DFT results

r2SCAN meta-GGA run on Hf₂Ti₂O (P4/mmm, tetragonal), uniaxially strained by +2% along [110], zero transverse strain (remark: doubtful; without LO-TO splitting) finished: highest zone-center phonon = 466 cm-1
r2SCAN meta-GGA run on BaPtO₃ (Cmcm, orthorhombic) finished: highest zone-centre vibration of the computed cell = 585.2 cm⁻¹
MACE-MPA-0 (machine-learned potential) run on Ag₂ZnSiS₂Se₂ (C2, monoclinic) finished: lowest optical phonon at the zone centre (negative if imaginary) = 43.02 cm⁻¹
PET-MAD-S 1.6 (machine-learned potential) run on Cd3WN4 (I-42m) finished: bulk modulus = 121 GPa
MACE-MPA-0 (machine-learned potential) run on YNiGa₂Al₄ (P4/mmm, tetragonal) (remark: without LO-TO splitting) finished: highest zone-center phonon = 328 cm-1
MACE-MPA-0 (machine-learned potential) run on WRu₄Al₃ (I4/mmm, tetragonal), -0.75% strain applied along the [100] axis finished: uniaxial stress, positive in tension = -2.798 GPa
optB88-vdW run on fluorite-type PtSn₂, +2.4% isotropic strain within the (110) plane finished: density of states within about 0.2 eV of the Fermi level = 0.421 states/eV per atom, mean Fermi velocity = 8.280 10⁵ m/s, energy relative to the unstrained cell = 8.402 meV/atom, mean in-plane stress, positive in tension = 2.109 GPa
PBE0 run on ordered Al₀.₂₅In₀.₇₅P (P-43m, cubic), -2% strain applied along the [111] axis finished: calculated smallest direct gap = 2.659 eV [lab value: Al0.25In0.75P (alloy, P63mc): band gap 2.05 eV (nanostructure, 300 K, cathodoluminescence)]
r2SCAN meta-GGA run on CaMg5As4 (P-3m1) finished: electron effective mass = 0.38 m_e
M11 run on SnHfO₃ (R3m, rhombohedral) finished: calculated smallest direct gap = 8.996 eV
MACE-MPA-0 (machine-learned potential) run on YPd (Cmcm), +2.4% uniaxial strain along [010], other dimensions held finished: energy relative to the unstrained cell = 4.957 meV/atom, uniaxial stress, positive in tension = 2.765 GPa
DFT (PBEsol) run on ZrRhNiIn (F-43m, cubic) finished: elastic constant C44 = 72.79 GPa, Poisson's ratio (Hill average) = 0.386, longitudinal speed of sound in a polycrystal = 4.871 km/s, transverse speed of sound in a polycrystal = 2.101 km/s, elastic Debye temperature = 280.4 K